DFT results

Compound; Space group; Case; observed; Method; Remark; Result
MoSSe; P-6m2; neutral Mo vacancy (next to 6 S), 24-atom cell; -; PBE+D3(BJ); -; "average outward displacement of the defect's nearest neighbors 0.015 Å; maximum change in position of a host atom 0.045 Å"
ScBSe3; I-4m2; germanium atom occupying a boron lattice site, (001) biaxial strain ε∥ = -1.5% (ordered-cell indexing), 1 of 5 sublattice sites; -; PBE; doubtful: the average over energy may be far from the value at the Fermi level itself, and can even change the other way; DOS within ~0.4 eV of EF 0.251 states/eV per atom
Sn2SiGeO8; Immm; neutral O vacancy (next to 1 Si and 2 Sn), 24-atom cell, from the pure elements; -; PBE; doubtful: it includes the strain energy of another functional's geometry; E_f 3.50 eV
ordered In0.5Ga0.25Al0.25N; I-42m; neutral gallium on the aluminum site, 32-atom cell, μi = μi(pure element); -; PBE; -; E_f 1.79 eV
ZrV2CN2; P3m1; (11-20) surface, 6.1 Å film; -; r2SCAN; -; surface energy σ 2.26 J/m²
pyrite-type NiAs2; Pa-3; neutral Ni vacancy, 24-atom cell; -; LDA; -; DOS within ~0.4 eV of EF 0.436 states/eV per atom
ordered W0.5Mo0.5SeTe; P3m1; neutral vacant tungsten site, supercell size: 24 atoms; -; PBE; -; calculated HOMO-LUMO energy gap ΔEHL 0.000 eV
ZnO; Immm; under -1% of biaxial strain in the (110) plane; -; PBE; -; "lattice parameter a 3.037 Å; b-axis lattice constant 3.079 Å; cell length c 4.295 Å"
FeB4; -; (010)-cut slab, thickness ~8 Å, P replacing the outermost B atoms; -; PBEsol; -; "DOS within ~0.2 eV of EF 0.386 states/eV per atom; spin polarization near the Fermi level -19.61 %; largest on-site spin moment 0.862 μB"
ordered WGe0.5Si1.5; Amm2; (0 1 0)-oriented surface, 4.6 Å thick layer; -; PBEsol; -; "nearest-neighbor distance averaged over all atoms 2.550 Å; film thickness (nucleus to nucleus) 3.055 Å; shortest interatomic distance d_min 2.522 Å"
B2 CoFe; Pm-3m; -; volume = 11.66 Å³/atom (diffraction); EAM (force field); -; atomic volume 11.4 Å3/atom
In2Si2O7; C2/m; -; -; PBEsol; -; static relative permittivity 9.4
ordered Ga0.75Al0.25Sb; Cm; neutral vacant antimony site (site 1 of 6), 32-atom cell, μi = μi(pure element); -; PET-MAD-S 1.6 (machine-learned potential); -; E_f 3.40 eV
InFeO3; P6_3/mmc; -; -; LDA; -; "DOS within ~0.4 eV of EF 0.545 states/eV per atom; spin polarization near the Fermi level -74.49 %; largest on-site spin moment 2.199 μB"
Li2AgAl; F-43m; (1 1 0)-oriented surface, 11.0 Å thick layer; -; PBE; -; DOS within ~0.2 eV of EF 0.387 states/eV per atom
TaW; Pm-3m; neutral Ta-on-W antisite, 32-atom cell, Ta-rich; -; PBEsol; doubtful: it includes the strain energy of another functional's geometry; E_f -0.07 eV
ordered PdTeSe0.5S0.5; P3m1; neutral selenium on the palladium site (next to 6 Te), 36-atom cell, μi = μi(pure element); -; PBE+D3(BJ); -; E_f 1.19 eV
ordered Sc0.75Al0.25N; R-3m; cadmium atom occupying an aluminum lattice site, 1 out of 4; -; PBE; -; "calculated maximum gap around the Fermi energy 0.479 eV; calculated HOMO-LUMO energy gap ΔEHL 0.000 eV"
SnSi2Ge3; I-4m2; (1 0 0)-oriented surface, d_slab = 4.0 Å, hydrogen termination; -; GLLB-SC; -; calculated minimum vertical band gap 2.258 eV
CoNi3B2; Fmm2; (1 1 0)-oriented surface, 7.3 Å thick layer; -; PBEsol; doubtful: it includes the strain energy of another functional's geometry; surface energy σ 3.09 J/m²
zinc-blende CdTe; -; (1 1 0)-oriented surface, 9.4 Å thick layer; -; revPBE; doubtful: it includes the strain energy of another functional's geometry; surface energy σ 0.20 J/m²
LaYNi2C4; Pmm2; neutral lanthanum on the yttrium site, 32-atom cell, μi = μi(pure element); -; PBEsol; doubtful: it includes the strain energy of another functional's geometry; E_f 0.13 eV
Cu3Au-type Ni3Pt; -; -; -; LAK; doubtful: it includes the strain energy of another functional's geometry; mixing enthalpy (reference states: Ni and Pt, both in space group Fm-3m) -139.2 meV/atom
RuCoNiSi6; Imm2; (1 0 0)-oriented surface, 5.7 Å thick layer; -; LDA; -; calculated band gap 0.00 eV